## MoAl in Cmmm, uniaxially strained by +3% along [100]
PET-OMat-S (machine-learned potential) results
remark: without LO-TO splitting
top zone-centre optical mode: 351 cm⁻¹

## NaInW2O8 in P2/c, P2/c order with 0% unlike pairs
MACE-MPA-0 (machine-learned potential) results
average volume per atom: 13.1 Å3/atom
experiment: NaInW2O8 (P2/c): volume = 12.27 Å³/atom (diffraction)

## MgSnZn2O4 in C2/m
SevenNet-l3i5 (machine-learned potential) results
average volume per atom: 12.1 Å3/atom

## ordered Hf0.25Zr0.75O2 in I-42m, biaxially strained by -2.4% in the (001) plane
SevenNet-0 (machine-learned potential) results
average volume per atom: 11.2 Å3/atom

## ScCu2GaO4 in P-3m1
PBE results
electron effective mass: 0.46 m0

## Ga5AlAs6 in Pmm2
PBEsol results
formation energy from the elements: -0.33 eV per atom

## Ge4SSe2Te in Cm
PBE results
hole effective mass mh* harmonically averaged over directions: 0.397 m0

## Mo2SSe2Te in P3m1
rev-vdW-DF2 results
hole effective mass mh* harmonically averaged over directions: 1.011 m0

## ordered W0.75Mo0.25O3 in P4/mmm
PBEsol results
remark: doubtful: the gap is so narrow that the bands may be inverted
electron effective mass: 0.21 m0

## PtNiSi in F-43m
PBE results
average DOS within approximately ±0.2 eV of the Fermi level: 0.625 states/eV per atom
average vF: 6.525 10⁵ m/s

## ordered Sn0.5Ge0.5Se2, ultrathin sheet, strained +1.2% along both in-plane axes
SCAN results
hole effective mass mh* harmonically averaged over directions: 0.375 m0

## ordered Mg0.5Zn0.5O in P4/mmm, uniaxially strained by +1.5% along [110]
PBE results
strain energy per atom: 1.480 meV/atom
uniaxial stress (tension positive): 3.132 GPa